Nb$_{18}$Mg$_{7}$O$_{36}$ in Pm, #6 / DFT-r2SCAN / bulk modulus B$_{0}$: 139 GPa
Sc$_{5}$Se$_{6}$S$_{2}$ in P4$_{3}$32, #212 / r2SCAN+rVV10 / bulk modulus B$_{0}$: 49 GPa
AlZn$_{2}$CuZr$_{2}$ in C2/m, #12 / DFT-r2SCAN / bulk modulus B$_{0}$: 120 GPa
Nb2N3 in Pnma / DFT-r2SCAN / bulk modulus B$_{0}$: 300 GPa [observed: bulk modulus = 300 GPa (compression in a diamond anvil cell)]
PbTi(PO4)2 in C2/c, monoclinic / DFT-r2SCAN / bulk modulus B$_{0}$: 62 GPa
Ti$_{8}$Cu$_{2}$Se$_{16}$I in R3m, #160 / r2SCAN+rVV10 / bulk modulus B$_{0}$: 29 GPa
CdAgLiSiS$_{4}$ in I$\bar{4}$, #82 / r2SCAN+rVV10 / bulk modulus B$_{0}$: 54 GPa
Hf$_{2}$Y in P6/mmm, #191 / DFT-r2SCAN / bulk modulus B$_{0}$: 78 GPa
ThV53 in Pm-3m / DFT-PBEsol / bulk modulus B$_{0}$: 191 GPa
HgCuPd$_{6}$RhRuSc$_{10}$ in P4mm, #99 / DFT-r2SCAN / bulk modulus B$_{0}$: 121 GPa
Ti$_{11}$Ca$_{12}$H$_{2}$O$_{33}$ in P1, #1 / r2SCAN+U / bulk modulus B$_{0}$: 152 GPa
TaLu$_{3}$O$_{7}$ in P$\bar{1}$, #2 / DFT-r2SCAN / bulk modulus B$_{0}$: 173 GPa
Ta4WC4 in P4/nmm / DFT-r2SCAN / bulk modulus B$_{0}$: 330 GPa
Pb$_{4}$Zr$_{5}$ in P6$_{3}$/mcm, #193 / DFT-r2SCAN / bulk modulus B$_{0}$: 103 GPa
Zn$_{3}$MgSrSe$_{5}$ in P2$_{1}$3, #198 / r2SCAN+rVV10 / bulk modulus B$_{0}$: 49 GPa
Ga$_{4}$BaO$_{7}$ in P312, #149 / DFT-r2SCAN / bulk modulus B$_{0}$: 148 GPa